Pb4SSeTe2 [R-3m] was studied in DFT (LDA), where its lowest optical phonon at the zone centre (negative if imaginary) equals 27.47 cm⁻¹. Experimentally, MgSiAs2 (I-42d) has a = 5.908, c = 10.6 Å. Within DFT (r2SCAN), chalcopyrite MgSiAs2 [I-42d] is found to have a lattice constant a of 5.911 Å, a lattice constant c of 10.70 Å, a density of 3.593 g/cm³, a mean distance to the nearest neighbour of 2.424 Å, a shortest distance from As to its first shell of neighbours of 2.360 Å and a longest distance from As to its first shell of neighbours of 2.614 Å. Sr3S2Se [P-3m1] was studied in DFT (LDA) (remark: without LO-TO splitting), where its highest zone-center phonon equals 261 cm-1. AlGaP2Te6Se2 [P1] was studied in r2SCAN+D3(BJ)-ATM, where its volume equals 31 Å³/atom. La2Ag3Zn [Cm] was studied in DFT (r2SCAN), where its resistivity at 300 K equals 55 μΩ cm. B2AlP2As [I-4m2] was studied in PET-OMat-S (machine-learned potential), where its formation energy equals -0.2 eV/atom. CsRb2MnO4 [I-4] was studied in DFT-PBEsol, where its largest spin moment on one atom equals 1.458 μB. TaMoRu4Rh2 [P4/mmm] was studied in DFT (LDA), where its volume equals 14 Å³/atom.